Simulation summary

Task: estimate the PBE result for CaLuAl₄Ge₄ (P2/m, monoclinic).
Answer: mean atomic volume 21.1 Å³/atom

Q: What does Stillinger-Weber (force field) give for CdHgSSe (P3m1, trigonal) (-1.6% uniaxial strain along [0001])?
A: The lowest ω_opt(Γ) (< 0 if imaginary) is 65.03 cm-1.

Task: estimate the vdW-DF2 result for TiIr₃O₈ (P2/m, monoclinic).
Answer: ΔHf -1.68 eV/atom

Measurements on Sn3N4 (γ, spinel, Fd-3m) find a band gap of 1.55 eV.
Task: estimate the GLLB-SC result for Sn₃N₄ (I4̄3d, cubic).
Answer: computed direct band gap 1.256 eV

Task: estimate the HSE06@PBE result for KNaMgF₄ (I4mm, tetragonal) (-3.6% biaxial strain in the (001) plane, other dimensions held).
Answer: computed direct band gap 8.926 eV

Task: estimate the LDA result for YScGa₂N₄ (Cm, monoclinic) (on the lattice of YScAl2N4).
Answer: reciprocal of the direction-averaged inverse hole effective mass 0.585 m₀

Experimentally, Li2PtGa (F-43m) has a volume of 13.97 Å³/atom (diffraction).
Q: What does PBEsol give for Li₂PtGa (F4̄3m, cubic)?
A: The mean atomic volume is 13.6 Å³/atom.

Q: What does CHGNet 0.3.0 (machine-learned potential) give for In₃GaN₄ (P3m1, trigonal) (+2.4% biaxial strain in the (10-10) plane)?
A: The elastic strain energy is 8.142 meV/atom and the average in-plane stress (σxx + σyy)/2 (tensile > 0) is 3.613 GPa.